spinel iron chromium sulfide
functional: revTPSS
formation energy per atom: -0.61 eV atom⁻¹
measured: formation enthalpy -566.8 kJ/mol (daubreelite, 298.15 K)

rock salt strontium oxide
functional: r²SCAN+D3
volume: 17.0 Å3/atom
measured: volume 17.19 Å³/atom (298 K, diffraction)

zinc-blende CdSe (space group F-43m)
functional: DFT (r2SCAN)
volume: 28.8 Å3/atom
measured: CdSe (P63mc): volume 28.05 Å³/atom (diffraction)

MnP-type PdGe (space group Pnma)
functional: RPBE
volume: 17.0 Å3/atom
measured: volume 15.75 Å³/atom (diffraction)

delta-CsPbI3 (space group Pnma), on the r2SCAN+rVV10 structure
functional: hybrid DFT (HSE06)
calculated minimum direct band gap: 3.25 eV

Sm2Mn3Sb4S12 (space group C2/m)
functional: revPBE+D3
remark: D3 may have made this false; 4f moments left out
spin moment at the Mn site: 3.94 Bohr magnetons

CuSr₂O₂Br₂ (space group I4/mmm, tetragonal)
functional: revPBE+D3
formation energy per atom: -1.95 eV atom⁻¹

copper iron selenide (CuFeSe₂) (space group P-42m, tetragonal), structure relaxed at the r²SCAN level
functional: PBEsol-1/2
calculated electronic band gap: 0.56 eV

stephanite (Ag₅SbS₄)
functional: rev-vdW-DF2
lattice parameter along the a axis: 7.816 Å
unit-cell edge length b: 12.312 Å
c lattice constant: 8.653 Å
measured: a = 7.833, b = 12.458, c = 8.527 Å (diffraction, on the paper's own axes)

Al₄W (space group Cm, monoclinic)
functional: DFT (PBE)
net magnetization: 0.00 μB per atom

CdSc2S4 (space group Fd-3m)
functional: optB86b-vdW
lattice parameter along the a axis: 10.736 Å
measured: a = 10.733 Å (spinel)

Ruddlesden–Popper Ti₂Sr₃O₇, structure relaxed at the r²SCAN level
functional: B3LYP
calculated minimum direct band gap: 4.02 eV

AlMnCu₂ Heusler alloy
functional: vdW-DF3-opt2
formation energy per atom: -0.11 eV atom⁻¹

Mn₃B₄ (space group Immm, orthorhombic)
functional: DFT (r2SCAN)
spin moment at the Mn site: 2.47 Bohr magnetons
measured: ordered moment 0.44 μB (orthorhombic, for Mn, 4.2 K, Mn II site)

galena (lead sulfide) (space group Fm-3m, cubic)
functional: revPBE
remark: negative for an imaginary frequency, though too near zero to be told from a real one; without LO-TO splitting
ω_max(Γ): -1 1/cm
measured: highest zone-centre phonon 65 cm⁻¹ (at 300 K)

Pd2HfGa (space group Fm-3m)
functional: OFR2
net magnetization: 0.00 μB per atom

MgTe₂O₅ (space group Pbcn, orthorhombic)
functional: DFT-LDA
formation energy per atom: -1.77 eV atom⁻¹

magnesium metasilicate ilmenite
functional: PBE+D3
lattice parameter along the a axis: 4.751 Å
c lattice constant: 13.587 Å
measured: a = 4.736, c = 13.55 Å (akimotoite (ilmenite type), 298 K)

spinel zinc thiochromite (space group Fd-3m, cubic)
functional: rev-vdW-DF2
calculated minimum direct band gap: 0.80 eV

selenium dioxide (SeO₂) (space group P4₂/mbc, tetragonal)
functional: r²SCANh
lattice parameter along the a axis: 8.431 Å
c lattice constant: 5.066 Å
measured: a = 8.37, c = 5.061 Å (C47 type)

wurtzite MgTe (space group P63mc)
functional: r²SCAN+D3
calculated electronic band gap: 3.25 eV
measured: band gap 3.49 eV (β, wurtzite, direct)

beta-potassium hexafluoroaluminate
functional: rVV10
calculated minimum direct band gap: 6.37 eV

D022 tantalum trialuminide
functional: DFT (r2SCAN)
volume: 15.7 Å3/atom
measured: volume 15.75 Å³/atom (293 K, diffraction)

lithium hydride (LiH) (space group Fm-3m, cubic)
functional: rVV10
remark: without LO-TO splitting
ω_max(Γ): 557 1/cm
measured: highest zone-centre phonon 590.4 cm⁻¹ (zone-centre TO phonon)

tetragonal potassium superoxide
functional: revPBE
formation energy per atom: -0.76 eV atom⁻¹
measured: formation enthalpy -284.5 kJ/mol, or -0.9829 eV/atom (tetragonal, 298 K)

CdCeCsSe₃ (space group Cmcm, orthorhombic)
functional: r²SCAN+D3
remark: in its own antiferromagnetic order
net magnetization: 0.00 μB per atom

CdMg₃ (space group P6₃/mmc, hexagonal)
functional: revPBE
longitudinal sound velocity: 4.30 km/s
transverse elastic wave velocity: 2.36 km/s
θ_D: 276 K
measured: Debye temperature 290 K (calorimetric, low-temperature limit)

B2 IrLu (space group Pm-3m, cubic)
functional: r²SCAN+D3
spin moment at the Ir site: 0.00 Bohr magnetons

sulvanite (VCu₃S₄)
functional: rev-vdW-DF2
lattice parameter along the a axis: 5.368 Å
measured: a = 5.391 Å (sulvanite, X-ray diffraction)

uranium tetraboride (UB₄) (space group P4/mbm, tetragonal)
functional: r²SCAN+rVV10
spin moment at the U site: 1.82 Bohr magnetons

zinc blende beryllium telluride
functional: rev-vdW-DF2
aggregate shear modulus: 40.3 GPa
isotropic modulus of elasticity E: 98.0 GPa
ν_iso: 0.217
elastic constant C11: 96.8 GPa
elastic constant C12: 38.2 GPa
elastic constant C13: 38.2 GPa
measured: BeTe (F-43m): C11 89 GPa (film, Raman frequencies of folded acoustic phonons)

Ag2Mo2O7 (space group P-1)
functional: HSE06+D3
electronic part of the relative permittivity (ε_el): 4.60